DFT results

Within r2SCAN+rVV10, Rb2PdC2 (space group Pbcn) is found to have a volume per atom of 25.9 Å³ per atom. Measurements on Rb2PdC2 (P-3m1) find a volume of 26.30 Å³/atom (diffraction).
Within r²SCAN, LiMg4In (space group Cmmm) is found to have a volume per atom of 21.5 Å³ per atom.
KGa2Sn2 intermetallic (space group #139) was studied in r²SCAN, where its volume per atom equals 26.3 Å³ per atom.
K2ZnO2 (potassium zinc oxide) (space group #72) was studied in HSE, where its volume per atom equals 16.9 Å³ per atom.
Within LDA, Zr2VRe3 (space group R-3m) is found to have a volume per atom of 16.5 Å³ per atom.
BaGa2Te4 (barium gallium telluride) (space group #97) was studied in r2SCAN+rVV10, where its volume per atom equals 34.8 Å³ per atom.
Within r2SCANh, Li2PtH6 (space group Fm-3m) is found to have a volume per atom of 8.3 Å³ per atom.
Within r2SCAN+rVV10, Li2ZnGeSe4 (space group Pc) is found to have a volume per atom of 23.1 Å³ per atom. Experimentally, it has a volume of 23.15 Å³/atom (296 K, diffraction).